formula & symmetry & case & functional & remark & result & measured \\
\hline
Zr2GeSiO8 & I-4 & +2% biaxial strain in the (100) plane, other dimensions held & PBE & - & hole mass (harmonic mean over directions) 1.570 m_e; energy relative to the unstrained cell 10.69 meV/atom; mean in-plane stress, positive in tension 8.277 GPa & - \\
hexagonal tantalum niobium vanadium nitride (TaNb$_4$VN$_6$) & P$\bar{6}$ & - & LDA & - & calculated band gap 0.0 eV & - \\
WMoO6 & Fm-3m & +2% biaxial strain in the (001) plane & PW91 & - & volume 15 Å³/atom & - \\
21R-SiC & R3m & - & LDA & - & volume 10 Å³/atom & SiC (P3m1): volume 10.33 Å³/atom (diffraction) \\
trigonal Pb$_2$Si$_4$CGe$_5$ & P3m1 & P = 6 GPa & r²SCAN+rVV10 & - & change in volume -8.926 % & - \\
rhombohedral barium strontium titanium oxide (BaSrTi$_2$O$_6$) & R3m & (0001) biaxial strain, ε = -2.4% & rigid-ion Morse (force field) & doubtful & energy relative to the unstrained cell 18.05 meV/atom; mean in-plane stress, positive in tension -10.10 GPa & - \\
InGa2AlO6 & R3 & - & PBE+D3 & doubtful: it includes the strain energy of another functional's geometry & energy of formation -2.1 eV/atom & - \\
rhombohedral Mn$_3$TeO$_6$ & R$\bar{3}$ & (0001) biaxial strain, ε = -2% & PBE & not the ground state & largest spin moment on one atom 4.451 μB; energy relative to the unstrained cell 5.997 meV/atom; mean in-plane stress, positive in tension -3.639 GPa & - \\
tetragonal scandium gallium aluminum nitride (ScGaAlN$_3$) & I4mm & (001) biaxial strain, ε = -3% & revPBE & - & hole mass (harmonic mean over directions) 0.301 m_e; energy relative to the unstrained cell 22.95 meV/atom; mean in-plane stress, positive in tension -12.44 GPa & - \\
orthorhombic BeGeCTe & I2$_1$2$_1$2$_1$ & biaxially strained by +3% in the (010) plane, cell otherwise fixed & PBEsol & - & density of states within about 0.2 eV of the Fermi level 0.179 states/eV per atom; energy relative to the unstrained cell 16.98 meV/atom; mean in-plane stress, positive in tension 5.453 GPa & - \\
CuInP$_2$Se$_6$ & - & sheet, +2% uniaxial strain along the shortest lattice vector, other dimensions fixed & r²SCAN & - & ionization energy 5.2 eV & - \\
monoclinic lutetium gallium aluminum oxide (LuGa$_2$AlO$_6$) & Cm & - & MACE-MPA-0+D3(BJ) (machine-learned potential) & - & lowest optical phonon at the zone centre (negative if imaginary) 92.83 cm⁻¹ & - \\
trigonal Si$_7$C & P3m1 & +1.6% axial strain in the [11$\bar{2}$0] direction & GFN1-xTB (tight binding) & - & energy relative to the unstrained cell 0.867 meV/atom; uniaxial stress, positive in tension 1.368 GPa & - \\
SiGe & Pmma & - & MS2 & - & volume 21 Å³/atom & - \\
CaCu5-type LaNi$_5$ & - & - & r²SCAN & - & net moment 0.3 μB/atom & - \\
Sn2BiTaO6 & R-3 & - & SevenNet-0 (machine-learned potential) & - & shear modulus (Hill average) 24.88 GPa; Young's modulus (Hill average) 67.15 GPa; elastic constant C11 132.8 GPa; elastic constant C12 104.1 GPa; elastic constant C13 48.10 GPa; elastic constant C33 72.95 GPa & - \\
monoclinic magnesium cadmium zinc oxide (MgCd$_2$ZnO$_4$) & Pm & - & PBEsol & - & mean electron mass 0.14 m_e & - \\
rhombohedral Cu$_3$TaTe$_3$Se & R3m & - & r²SCAN0 & - & calculated smallest direct gap 3.186 eV & - \\
monoclinic Pt-Ag-Cu compound PtAgCu$_4$ & Cm & - & LDA & doubtful: it includes the strain energy of another functional's geometry & energy of formation 0.0 eV/atom & - \\
wurtzite CdTe & P6$_3$mc & (0001) biaxial strain, ε = -2% & PBE & - & hole mass (harmonic mean over directions) 0.165 m_e; energy relative to the unstrained cell 6.592 meV/atom; mean in-plane stress, positive in tension -1.368 GPa & unstrained CdTe (F-43m): hole mass 0.63 m_e \\
orthorhombic Nb$_2$TaGeO$_8$ & Pmm2 & - & SevenNet-l3i5 (machine-learned potential) & doubtful: it relaxed to a cell whose proportions differ from the given one's by over 8%; without LO-TO splitting & top optical phonon 681 cm-1 & - \\
ZrMoGeSi3 & Amm2 & - & PET-OMat-S (machine-learned potential) & - & shear modulus (Hill average) 91.77 GPa; Young's modulus (Hill average) 226.5 GPa & - \\
Pb9Si & R3m & - & PBEsol & doubtful & density of states within about 0.2 eV of the Fermi level 0.275 states/eV per atom & - \\
trigonal In$_2$SeS & P$\bar{3}$m1 & (0001) biaxial strain, ε = -0.5% & rVV10 & - & calculated smallest direct gap 0.518 eV & - \\
Al4TeSeS2 & P3m1 & +0.75% uniaxial strain along [1-100] & LDA & - & calculated smallest direct gap 0.885 eV & - \\
orthorhombic titanium niobium vanadium silicide (Ti$_2$NbVSi$_4$) & Pmmm & - & r²SCAN & - & calculated band gap 0.0 eV & - \\
HfZr2N3 & C2/c & - & PBE & doubtful: it includes the strain energy of another functional's geometry & energy of formation -1.9 eV/atom & - \\
rhombohedral Mn$_2$PI & R$\bar{3}$m & - & r²SCAN & not the ground state & net moment 1.6 μB/atom & - \\
orthorhombic Hf$_3$Si$_3$As$_8$ & Imm2 & - & PET-MAD-S 1.6 (machine-learned potential) & without LO-TO splitting & top optical phonon 390 cm-1 & - \\
monoclinic CSi$_2$ & C2/m & - & PET-OMat-S (machine-learned potential) & - & volume 13 Å³/atom & - \\
trigonal TaTi$_2$S$_4$Se$_2$ & P$\bar{3}$m1 & - & optB88-vdW & - & calculated band gap 0.0 eV & - \\
rhombohedral hafnium niobium titanium carbide (HfNb$_2$TiC$_4$) & R3m & - & PBEsol & - & volume 11 Å³/atom & - \\